formula; symmetry; system; experiment; theory; result
Sc4GeSe3; Fmmm; -; -; r²SCAN; N(E) within ~0.4 eV of EF 0.408 states/eV per atom
tetragonal CaRhCoP2 (calcium rhodium cobalt phosphide); I-4m2; at 4 GPa; -; PET-OMat-S (machine-learned potential); volume 14.6 Å³ per atom
orthorhombic PtNO2F6; Cmmm; -; -; LDA; net magnetization 0.10 μB/atom
cubic W-Ir-Cu compound WIrCu4; F-43m; -; -; r²SCAN; volume 12.3 Å³ per atom
trigonal Mn-Co-Ga compound MnCo3Ga2; P-3m1; -1.2% uniaxial strain along [1-100]; -; r²SCAN; net magnetization 0.82 μB/atom
monoclinic ordered Ta0.25Nb0.75N; C2/m; -; -; r²SCAN; "mass per unit volume 10.05 g/cm^3; mean nearest-neighbour distance 2.203 Å; unit cell dimension a 10.28 Å; lattice parameter b 5.929 Å; lattice parameter c 7.595 Å; angle β between the conventional lattice vectors a and c 132.6 degrees"
tetragonal ordered CsEuP0.5As0.5; P4mm; -; -; PBEsol; "reflectance at 589 nm 27.76 %; refractive index at 589 nm 3.098; optical extinction coefficient at a wavelength of 589 nm 0.599; refractive index at 193 nm 1.078; optical extinction coefficient at a wavelength of 193 nm 1.145"
Cs2InF5; P4/mmm; -1.5% biaxial strain in the (001) plane; -; LDA; calculated Eg^dir 4.919 eV
orthorhombic Sc3Cu4Si4 (scandium copper silicide); Immm; -; -; PET-OMat-S (machine-learned potential); volume 15.1 Å³ per atom
orthorhombic Mn-Fe-Pt-Ni compound MnFe3PtNi; Pmm2; at 2.5 GPa; -; PET-OMat-S (machine-learned potential); volume 11.5 Å³ per atom
SnIn2Se4; R3m; R3m order with 30% unlike pairs; -; SG4; N(E) within ~0.4 eV of EF 0.187 states/eV per atom
tetragonal Mg2OS; I-42d; -; -; HSE06; calculated Eg^dir 3.926 eV
rhombohedral NaBe4As3 (sodium beryllium arsenide); R-3m; -; -; SCAN+rVV10; volume 15.8 Å³ per atom
rhombohedral Fe-Ir-Pd compound Fe2Ir2Pd3; R3m; -; -; HSE06; net magnetization 1.25 μB/atom
orthorhombic LaSO; Cmce; -; optical gap = 2.56 eV (the onset of absorption within the sulphur pairs, at an unstated temperature, by diffuse reflectance, on a powder); GW (G0W0@r2SCAN); calculated electronic band gap 3.07 eV
NbTaGe; I4/mmm; -; -; HSE06; calculated electronic band gap 0.00 eV
tetragonal SrO2 (strontium peroxide); I4/mmm; at 3 GPa; "SrO2 (I4/mmm) at ambient pressure: density = 4.78 g/cm³; SrO2 (tetragonal, I4/mmm) at ambient pressure: a = 3.568, c = 6.616 Å"; HSE06; "unit cell dimension a 3.515 Å; lattice parameter c 6.598 Å; mass per unit volume 4.874 g/cm^3; mean nearest-neighbour distance 1.835 Å; minimum first-shell coordination distance d_min of O 1.471 Å; longest O–neighbour distance in the first coordination sphere 1.471 Å"
tetragonal In4GeS3; I4/mmm; at 2 GPa; -; HSE06; calculated electronic band gap 0.00 eV
Cr3Rh13; Amm2; -; -; PBEsol; ΔEf -0.05 eV per atom
monoclinic Mg2PbSnS4 (magnesium lead tin sulfide); P2/m; -; -; r²SCAN; ΔEf -1.04 eV per atom
tetragonal Co-Cu-In compound CoCuIn; I4mm; at 8 GPa; -; HSE06; volume 13.2 Å³ per atom
monoclinic PtAuSe2 (platinum gold selenide); P2/m; -; -; MACE-MPA-0 (machine-learned potential); volume 23.3 Å³ per atom
wurtzite-derived beryllium silicon nitride; -; -1% biaxial strain in the (010) plane; -; PBEsol; average electron effective mass 0.47 mₑ
cristobalite-like germanium diselenide; I-42d; -; -; PET-MAD-S 1.6 (machine-learned potential); "elastic modulus C44 23.22 GPa; Poisson's ratio (Voigt–Reuss–Hill average) 0.225; polycrystalline longitudinal sound velocity 2.978 km s⁻¹; polycrystalline transverse sound velocity 1.773 km s⁻¹; elastic-constant Debye temperature TD 192.3 K"